ZrMoS2 (Pmm2) by DFT (PBE) => density of states N(E) averaged over approximately EF ± 0.2 eV 0.591 states/eV per atom, mean Fermi velocity ⟨vF⟩ 4.006 10⁵ m/s
Sn2Ga2O5 (P-3m1) by rev-vdW-DF2 => heat of formation -1.37 eV atom⁻¹
PbAlS2F (P4/mmm), [001]–[100] shear strain: +4.5% by rSCAN => calculated E_gap 0.65 eV
ZnTe (P6_3mc), -2% (0001) biaxial strain by DFT (PBEsol) => calculated smallest direct gap 1.278 eV; vs experimental value: unstrained ZnTe (F-43m): band gap = 2.39 eV (2 K)
ordered RuGe0.5Si0.5 (P2_1) by r2SCAN meta-GGA => heat of formation -0.45 eV atom⁻¹
ScZnGaO4 (R3m) by DFT-LDA => calculated E_gap 1.80 eV
Ag3Cu3N2 (P-4m2), [110] axis strained uniaxially by +0.75% by DFT-LDA => harmonic average of the effective mass of holes over crystal directions 0.257 m_e
ordered Sn0.5Ge0.5 (P6_3/mmc) by AM05+SOC (remark: doubtful: it includes the strain energy of another functional's geometry) => total energy with respect to the R-3m structure 58.59 meV per atom
ordered PbZr0.5Ti0.5O3 (P4mm), [001] axis strained uniaxially by -1% by DFT (PBE) => lowest optical phonon frequency at Γ (imaginary shown as negative) 44.45 cm^-1, average electronic part of the relative permittivity 6.229, orientationally averaged refractive index in the long-wavelength limit 2.496, Δn (ne − no) -0.086; vs experimental value: PbZr0.5Ti0.5O3 (alloy, P4mm): refractive index = 2.54 (film, ellipsometry at 633 nm); PbZr0.5Ti0.5O3 (perovskite, P4mm): electronic permittivity = 5.64 (film, spectroscopic ellipsometry)
TaReS2Te2 (Imm2), +3% biaxial strain in the (010) plane, other dimensions held by DFT (PBE) => density of states N(E) averaged over approximately EF ± 0.4 eV 0.518 states/eV per atom
ScNbC2 (R-3m), +0.5% (0001) biaxial strain by DFT (PBEsol) => calculated E_gap 0.00 eV
YCl3 (P6_3/m), [0001] axis strained uniaxially by -0.8% by rSCAN => calculated smallest direct gap 4.465 eV
Na2CaNI (P4/mmm), -3% uniaxial strain along [100] by PBE+D2 => strain energy Es 4.092 meV per atom, axial stress under uniaxial loading (tensile positive) -2.012 GPa
BiGaN2 (R-3m) by PET-MAD-S 1.6 (machine-learned potential) => atomic volume 12.8 Å³ per atom
ordered Ba0.75Sr0.25Si2 (Cmmm), -1.6% (001) biaxial strain by DFT (PBEsol) => largest Sr–ligand distance in the first coordination shell 3.381 Å, out-of-plane strain normal to (001) 2.303 %
Rb4ZrSe4 (P-43m), -2% (110) biaxial strain by HSE06@PBE => calculated smallest direct gap 3.713 eV